Mn (Fm-3m), at 4 GPa by AM05 (remark: doubtful) => volume 10.1 Å³/atom [expt.: Mn (I-43m) at ambient pressure: volume = 12.20 Å³/atom (diffraction)]
MoRu<sub>11</sub> (R32) by PET-OMAD-S (machine-learned potential) => volume 13.5 Å³/atom
CaCr<sub>2</sub>CGe (Cmcm) by DFT-PBE => volume 14.8 Å³/atom
Pt<sub>3</sub>PdGeSi<sub>3</sub> (Pm), +3% equibiaxial strain in (100) by SevenNet-0 (machine-learned potential) => volume 16.1 Å³/atom
1T-platinum(IV) selenide by DFT (LDA) => volume 19.2 Å³/atom [expt.: volume = 20.18 Å³/atom (diffraction)]
ZrTiCoSi<sub>2</sub> (I-4m2) by PET-OMat-S (machine-learned potential) => volume 15.3 Å³/atom
In3AlP4 (P-43m), +1.2% biaxial strain in the (001) plane by DFT-PBE => volume 25.3 Å³/atom
Pb<sub>2</sub>ZnBr<sub>6</sub> (I4/mmm) by r2SCAN+rVV10 => volume 28.0 Å³/atom